Computed values

| Compound | Space group | Case | Method | Remark | Result | expt. |
|---|---|---|---|---|---|---|
| Cs3PtH5 | P4/mbm | Rb incorporated on the Cs sublattice (14-fold site), substitution level 1/12 | DD-r²SCANH | - | calculated widest gap near the Fermi level 4.226 eV; calculated gap between filled and empty levels 4.226 eV | - |
| Cs4SSe | R-3m | Cl substituting for S, 1 in 4 | DFT-HSE06 | - | calculated widest gap near the Fermi level 2.136 eV; largest spin moment on one atom 0.004 μB | - |
| ordered GaP0.25As0.75 | Pm | Ge incorporated on the As sublattice (site 5 of 6), substitution level 1/12 | DFT-PBEsol | - | calculated widest gap near the Fermi level 0.453 eV; calculated gap between filled and empty levels 0.000 eV | GaP0.25As0.75 (alloy, F-43m): band gap = 1.72 eV (film, photoluminescence) |
| HfGeO4 | C2/c | Si incorporated on the Ge sublattice, substitution level 1/4 | vdW-DF-C09 | - | calculated widest gap near the Fermi level 3.994 eV; calculated gap between filled and empty levels 3.994 eV | - |
| Gd2SiO5 | P21/c | Ga substituting for Si, 1 in 4 | HISS | - | calculated widest gap near the Fermi level 4.343 eV; calculated gap between filled and empty levels 2.430 eV; net spin moment of the cell 55 μB; largest spin moment on one atom 6.941 μB | undoped Gd2SiO5 (monoclinic, P21/c): band gap = 5.95 eV (single crystal) |
| FeSi-type RuSi | P213 | Se incorporated on the Si sublattice, substitution level 1/16 | DFT-HSE06 | - | calculated widest gap near the Fermi level 0.425 eV; calculated gap between filled and empty levels 0.000 eV | undoped RuSi (P213): band gap = 0.26 eV (electrical transport) |
| MgSc2SnN4 | Pmm2 | Cd incorporated on the Sc sublattice (site 1 of 2), substitution level 1/8 | DFT-HSE06 | doubtful: the moment doesn't fit the electron count, so bands are partly filled on this k-mesh | calculated widest gap near the Fermi level 1.463 eV; calculated gap between filled and empty levels 0.000 eV; net spin moment of the cell 0.750 μB; largest spin moment on one atom 0.159 μB | - |
| ordered Mg0.5Cd0.25Zn0.25O | I-42m | Cu incorporated on the Cd sublattice, substitution level 1/8 | HSEsol | doubtful | calculated widest gap near the Fermi level 2.716 eV | - |
| ZrRuIrAl | F-43m | neutral antisite Zr on the Ru sublattice, periodic cell with 32 atoms | revM11 | doubtful: the moment doesn't fit the electron count, so bands are partly filled on this k-mesh | calculated widest gap near the Fermi level 1.428 eV; calculated gap between filled and empty levels 0.000 eV; net spin moment of the cell 2.5 μB; largest spin moment on one atom 1.186 μB | - |
| ordered GaTe0.125Se0.625S0.25 | Pm | - | HISS | - | calculated widest gap near the Fermi level 2.132 eV; calculated gap between filled and empty levels 2.132 eV | - |
| CdIn2O4 | I41/amd | Li incorporated on the In sublattice, substitution level 1/8 | DFT-HSE06 | doubtful: the cell isn't fully relaxed | calculated widest gap near the Fermi level 1.375 eV; calculated gap between filled and empty levels 0.360 eV; net spin moment of the cell 2 μB; largest spin moment on one atom 0.790 μB | - |
| Cd6SSeTe4 | P3m1 | - | N12 | - | calculated widest gap near the Fermi level 0.269 eV; calculated gap between filled and empty levels 0.269 eV | - |